* ordered Mg₂Si₀.₂₅Ge₀.₇₅ (Pm3̄m), Ca_{Mg} defect, on 1 of 16 sublattice sites: r2SCAN+D3(BJ) computed largest gap near EF 0.500 eV, computed energy of the lowest unoccupied state relative to the highest occupied state 0.500 eV
* ordered Mg₀.₂₅Zn₀.₇₅O (Cm), V_{Mg}⁰ defect (site 1 of 2), periodic cell with 32 atoms: DFT (PBE) (remark: doubtful: the moment doesn't fit the electron count, so bands are partly filled on this k-mesh) computed largest gap near EF 1.225 eV, computed energy of the lowest unoccupied state relative to the highest occupied state 0.000 eV; vs experiment: Mg0.25Zn0.75O (alloy, P63mc): band gap = 3.83 eV (film, optical absorption)
* H₄AsF (P6₃mc), O_{F} defect, on 1 of 6 sublattice sites: RPBE computed largest gap near EF 2.684 eV, computed energy of the lowest unoccupied state relative to the highest occupied state 1.578 eV
* V₂SiN₂S₂ (P6̄m2), at a (0001) biaxial strain of -2.4%, indices referred to the ordered structure's axes: r2SCAN0 computed largest gap near EF 1.014 eV, computed energy of the lowest unoccupied state relative to the highest occupied state 1.014 eV
* Ga4AsN3 (P-43m), Pb substituting for Ga, 1 in 16: DFT (PBEsol) (remark: doubtful) computed largest gap near EF 0.701 eV
* clinocervantite (antimony tetroxide): rev-vdW-DF2 computed largest gap near EF 2.290 eV, computed energy of the lowest unoccupied state relative to the highest occupied state 2.290 eV; vs experiment: SbO2 (phase not stated): optical gap = 2.95 eV (UV spectroscopy)
* TaNbO₅ (Pmn2₁), N_{O} defect (next to 2 Nb and 1 Ta), on 1 of 20 sublattice sites: PW91 computed largest gap near EF 0.723 eV, computed energy of the lowest unoccupied state relative to the highest occupied state 0.000 eV
* ordered In₀.₇₅Ga₀.₂₅P (P4̄3m): HSE06@PBE computed largest gap near EF 1.477 eV, computed energy of the lowest unoccupied state relative to the highest occupied state 1.477 eV; vs experiment: In0.75Ga0.25P (P63mc): band gap = 1.6 eV (nanostructure, 10 K, photoluminescence assigned to band-to-band emission)
* Al₃NO₃ (R3̄m): DFT-LDA computed largest gap near EF 4.129 eV, computed energy of the lowest unoccupied state relative to the highest occupied state 4.129 eV
* TiSn2S6 (P-3m1): HSE06 hybrid DFT computed largest gap near EF 1.333 eV, computed energy of the lowest unoccupied state relative to the highest occupied state 1.333 eV
* Zr₄N₄Cl₃Br, Br_{Cl}⁰ defect (site 2 of 2) in a sheet, periodic cell with 36 atoms: HSE03 computed largest gap near EF 2.706 eV, computed energy of the lowest unoccupied state relative to the highest occupied state 2.706 eV
* indium(I) tetrafluoroborate (Pnma), O_{F} defect (site 3 of 3), on 1 of 16 sublattice sites: HSE06@PBE computed largest gap near EF 2.698 eV, computed energy of the lowest unoccupied state relative to the highest occupied state 1.557 eV, largest local magnetic moment (spin contribution) 0.276 Bohr magnetons
* rocksalt potassium chloride: DFT (PBEsol) computed largest gap near EF 5.136 eV, computed energy of the lowest unoccupied state relative to the highest occupied state 5.136 eV; vs experiment: band gap = 8.5 eV
* CaHf2O5 (Cmcm): DFT-LDA computed largest gap near EF 4.715 eV, computed energy of the lowest unoccupied state relative to the highest occupied state 4.715 eV
* Bi2Sb2S3Te3, sheet: r2SCAN meta-GGA computed largest gap near EF 1.156 eV, computed energy of the lowest unoccupied state relative to the highest occupied state 1.156 eV
* antimony selenide, I_{Se} defect (site 1 of 3) in a sheet, 5.56% I doping: DFT-LDA computed largest gap near EF 0.444 eV, computed energy of the lowest unoccupied state relative to the highest occupied state 0.022 eV